Calculated properties

Formula & Space group & measured & Method & B0 [GPa] \\
\hline
ThB2C & R-3m & - & r²SCAN & 185 \\
rutile-type iridium dioxide & - & - & PBEsol & 299 \\
Al4CoNd & Pmma & - & r²SCAN & 98 \\
Cu3Pt4 & R3 & - & r2SCAN+rVV10 & 233 \\
WO9S2 & P21/c & - & r²SCAN & 8 \\
θ-tantalum mononitride & P-6m2 & bulk modulus = 351 GPa (powder, in situ high-pressure X-ray diffraction) & PBEsol & 364 \\
Zr3Ag4Zn2 & Cccm & - & r²SCAN & 113 \\
Ni4LaGe & Cmmm & - & r²SCAN & 143 \\
Ti3Sc2Si4 & P21/c & - & r²SCAN & 129 \\
YTaAs2O12S & Cc & - & r²SCAN & 52 \\
WSn7Zn8Cu8Ag8Se32 & I-4 & - & r2SCAN+rVV10 & 63 \\
chalcopyrite ZnSnP2 & I-42d & bulk modulus = 69.4 GPa (chalcopyrite, 298 K) & r²SCAN & 74 \\
InNi2Sc2 & Cmmm & - & r²SCAN & 99 \\
GaNi2O4 & Fd-3m & - & r²SCAN & 215 \\
Co2KSi2 & I4/mmm & - & r²SCAN & 42 \\
Mo2TaTi2 & R-3m & - & r²SCAN & 184 \\
D03-ordered CoFe3 & - & - & r²SCAN & 203 \\
CsTbZnSe3 & Cmcm & - & r2SCAN+rVV10 & 29 \\
IrCd8Ag16Si7O32 & P1 & - & r²SCAN & 82 \\
AlNaK2As2 & Ibam & - & r2SCAN+rVV10 & 27 \\
Hf12PbCa7O32 & Cm & - & r²SCAN & 124 \\
WCd16Hg15O16Se16 & P1 & - & r²SCAN & 56 \\
Ga6NiFe5 & Cmmm & - & r²SCAN & 141 \\
Mn16O31N & Fmm2 & - & r2SCAN+U & 246 \\
Zn3MgSe4 & Pmn21 & - & r2SCAN+rVV10 & 63 \\
sulvanite-type copper vanadium selenide & - & - & PBEsol & 41 \\
CdNa & Fd-3m & - & r²SCAN & 26 \\
Y6SbS4 & Cmcm & - & r2SCAN+rVV10 & 88 \\
Rh17S15 & Pm-3m & - & r²SCAN & 174 \\
Zr3Ni5 & Cmcm & - & r²SCAN & 163 \\
zinc tetracyanidoborate (ZnB2C8N8) & P-3m1 & - & r2SCAN+rVV10 & 22 \\
Rh2Pd13 & P-3m1 & - & PBEsol & 216 \\